Q: What does AM05 give for GeSi<sub>3</sub>O<sub>8</sub> (C2, monoclinic) (+2.4% uniaxial strain parallel to [010])?
A: The cell volume per atom is 13.8 Å^3/atom.

Q: What does PET-OMat-S (machine-learned potential) give for a 2D sheet of SnHgTeSe (uniaxial strain ε<sub>yy</sub> = -1.5%, y in-plane and ⊥ shortest lattice vector)?
A: The E<sub>strained</sub> − E<sub>unstrained</sub> is 1.398 meV atom⁻¹ and the 2D uniaxial stress σ (positive in tension) is -0.698 N/m.

Task: estimate the DFT (LDA) result for SnGe<sub>2</sub>Si<sub>3</sub>N<sub>8</sub> (Pm, monoclinic).
Answer: harmonic mean of the directional hole effective masses 1.198 m₀

Task: estimate the DFT (r2SCAN) result for Mg6SeTe5 (Cmmm) (+1.6% biaxial strain in the (001) plane).
Answer: cell length a 5.966 angstrom, unit cell dimension b 17.93 angstrom, c-axis length 5.819 angstrom, calculated density 4.604 g/cm3, nearest-neighbor distance averaged over all atoms 2.861 angstrom and shortest Te–neighbor distance in the first coordination shell 2.909 angstrom

Q: What does DFT-PBEsol give for Bi2CrCoO6 (P4mm)?
A: The cell length a is 3.783 angstrom, the c-axis length is 7.913 angstrom, the calculated density is 9.161 g/cm3 and the nearest-neighbor distance averaged over all atoms is 1.983 angstrom.

Q: What does DFT (LDA) give for WMoN<sub>2</sub> (Pmm2, orthorhombic) (under biaxial strain of -0.5% in the (010) plane)?
A: The distance from nitrogen to the furthest atom in its first coordination sphere is 2.191 angstrom and the relative change in the (010) interplanar spacing is 0.361 %.

As measured, unstrained MgSiO3 (R-3) has a volume of 8.75 Å³/atom (diffraction).
Task: estimate the MACE-MPA-0 (machine-learned potential) result for akimotoite (magnesium metasilicate) (under biaxial strain of +1.5% in the (0001) plane).
Answer: cell volume per atom 9.3 Å^3/atom

Q: What does DFT-PBE give for Al<sub>2</sub>PN (P-4m2, tetragonal)?
A: The calculated density is 2.725 g/cm3, the nearest-neighbor distance averaged over all atoms is 2.074 angstrom, the cell length a is 3.501 angstrom, the c-axis length is 4.918 angstrom and the average nearest-neighbor distance at the 4-coordinate Al site is 2.150 angstrom.

Experimentally, SiC (P63mc) has a C33 of 564 GPa (6H, 300 K, ultrasonic resonance), a C44 of 168 GPa (6H, 70 to 300 K), a Poisson's ratio of 0.16 (α (mainly 6H), ceramic, pressureless sintered with B, residual graphite, density 3.163 g/cm3, ultrasonic wave speeds), a Knoop hardness of 2480 kgf/mm² (6H) and a longitudinal speed of sound of 13300 m/s (6H, 300 K, ultrasonic resonance).
Q: What does GFN1-xTB (tight binding) give for 6H-silicon carbide (P6<sub>3</sub>mc, hexagonal) (initial symmetry P63mc)?
A: The elastic constant C<sub>33</sub> is 450.3 GPa, the elastic constant C<sub>44</sub> is 116.3 GPa, the energy relative to wurtzite is -26.67 meV atom⁻¹, the Poisson's ratio (Voigt–Reuss–Hill average) is 0.228, the Vickers hardness (empirical model) is 20.49 GPa and the longitudinal wave velocity of the polycrystalline aggregate is 11.43 km/s.

Q: What does MACE-MPA-0 (machine-learned potential) give for Fe2Co3Ni3 (P4mm)?
A: The cell volume per atom is 11.2 Å^3/atom.

Q: What does MACE-MPA-0 (machine-learned potential) give for ScGe<sub>2</sub>SbS<sub>5</sub> (P3m1, trigonal) (remark: doubtful: it includes the strain energy of another functional's geometry)?
A: The ΔE<sub>f</sub> is -0.65 eV per atom.

Task: estimate the PET-OMat-S (machine-learned potential) result for titania (P3<sub>1</sub>21, trigonal).
Answer: elastic constant C<sub>11</sub> 92.70 GPa, elastic constant C<sub>12</sub> 55.80 GPa, elastic constant C<sub>13</sub> 66.68 GPa, elastic constant C<sub>33</sub> 102.5 GPa and elastic constant C<sub>44</sub> -8.67 GPa